r2SCAN gives Al2Ga2SiO8 (C2/m) a calculated band gap of 4.2 eV.
PET-OMat-S (machine-learned potential) gives Pb3S2Se (C2/c) a bulk modulus of 49 GPa.
PBEsol gives KNaBa2Br6 (R3) a bulk modulus of 15 GPa.
HSE06 predicts that Sr3SeTe2 (P-3m1) has a calculated band gap of 2.4 eV.
PBEsol+DMFT gives BaCu3O4 (Cmmm) a largest lasting moment of a d shell in the paramagnet of 0.459 μB, a largest instantaneous moment of a d shell of 0.909 μB and a mass enhancement of the quasiparticles of 3.155.
LDA gives CsKAgSb (Ama2) a volume of 35 Å³ per atom.
LDA gives HfRu2Si2 (I4/mmm) a density of states within about 0.2 eV of the Fermi level of 0.364 states/eV per atom.
HSE06 gives Ag3InSb2 (I4/mmm) a lowest optical phonon at the zone centre (negative if imaginary) of -41.55 cm⁻¹.
MACE-MPA-0 (machine-learned potential) gives BaSrCu3O5 (Amm2) (remark: without LO-TO splitting) a top optical phonon of 554 cm⁻¹.
rVV10 predicts that Zr3O4 (I4/mmm) has a calculated band gap of 0.0 eV.
r2SCAN gives Sr2AuO2F (R-3m) a volume of 19 Å³ per atom.
PBEsol gives Ta2WNb2C5 (P3m1) (remark: doubtful) a resistivity from phonons at 300 K (along c) of 141.9 μΩ cm.
r2SCAN gives KAuC2 (P4/mmm) a lattice constant a of 4.252 Å, a lattice constant c of 5.193 Å, a density of 4.600 g/cm³, a mean distance to the nearest neighbour of 1.881 Å and a mean distance from K to its 8 nearest neighbours of 3.070 Å.
r2SCAN gives Cs2SrCdCl6 (Fm-3m) (+1.6% biaxial strain in the (110) plane, other dimensions held) a mean electronic relative permittivity of 2.687 and a long-wavelength refractive index (mean over directions) of 1.639.
MACE-MPA-0 (machine-learned potential) gives Sr2ThLi2S5 (C2/m) (remark: without LO-TO splitting) a top optical phonon of 361 cm⁻¹.
r2SCAN+SOC gives ScMoSnN (P-3m1) an energy of formation of -0.7 eV per atom.
r2SCAN predicts that Zr3N2O3 (Cmcm) has a volume of 14 Å³ per atom.
GFN1-xTB (tight binding) predicts that AgCu2I4 (P-42m) (-1.2% biaxial strain in the (001) plane) has a lowest optical phonon at the zone centre (negative if imaginary) of 47.89 cm⁻¹.
PBEsol predicts that Hf3Ni6Zn2Ga (Immm) (remark: without LO-TO splitting) has a top optical phonon of 211 cm⁻¹.
LDA gives HfZrS2Te2 (Cm) (+2% biaxial strain in the (100) plane) a calculated band gap of 0.0 eV.
r2SCAN predicts that RuGe2 (Pnnm) has a density of 8.144 g/cm³, a mean distance to the nearest neighbour of 2.475 Å, a lattice constant a of 5.265 Å, a lattice constant b of 6.243 Å, a lattice constant c of 3.056 Å and a mean distance from the Ru site to its 6 nearest neighbours of 2.476 Å.
BEEF-vdW predicts that InAsS (P21/m) (remark: without LO-TO splitting) has a top optical phonon of 277 cm⁻¹.
DSH gives ordered Cd0.25Zn0.75Se (Pm) (on the lattice of MgZn3Se4) a calculated band gap of 2.7 eV. Experimentally, Cd0.25Zn0.75Se (alloy, F-43m) has a band gap of 2.46 eV (film, 15 K, photoluminescence).
LAK predicts that CrGe4 (Im-3m) has a density of states within about 0.2 eV of the Fermi level of 0.471 states/eV per atom, a spin polarisation near the Fermi level of 32.09 % and a largest spin moment on one atom of 2.464 μB.
vdW-DF-cx predicts that Ti4VMo3C4 (R3m) has a density of states within about 0.4 eV of the Fermi level of 0.836 states/eV per atom.
LDA (VWN) predicts that ScPdCu (Cmcm) has a density of states within about 0.2 eV of the Fermi level of 0.715 states/eV per atom.
r2SCAN predicts that L12 TiCo3 (Pm-3m) (-3.6% biaxial strain in the (111) plane) (remark: doubtful) has a density of states within about 0.2 eV of the Fermi level of 0.796 states/eV per atom, a mean Fermi velocity of 2.935 10⁵ m/s, a spin polarisation near the Fermi level of -91.29 %, a largest spin moment on one atom of 1.238 μB, an energy relative to the unstrained cell of 46.00 meV/atom and a mean in-plane stress, positive in tension of -19.10 GPa.
HSE06 predicts that Hf4InGaC2 (P-6m2) has a volume of 17 Å³ per atom.
HSE06 predicts that ScCuCo2C (P4/mmm) (remark: doubtful: the cells may be in different spin or electronic states, so their differences needn't come from the stated change) has a density of states within about 0.4 eV of the Fermi level of 0.210 states/eV per atom and a highest zone-centre vibration of the computed cell of 740.6 cm⁻¹.
PBEsol predicts that Zr2LiS4 (P2/m) has a resistivity at 300 K of 62 μΩ cm.
r2SCAN predicts that GeIn4STe6 (P-3m1) (on the lattice of GeAs4STe6) has a density of states within about 0.4 eV of the Fermi level of 0.293 states/eV per atom.
r2SCAN predicts that Ge2C3 (I-4m2) (on the lattice of Si2C3) has a mean distance to the nearest neighbour of 1.813 Å and a mean distance from the Ge site to its 4 nearest neighbours of 1.867 Å.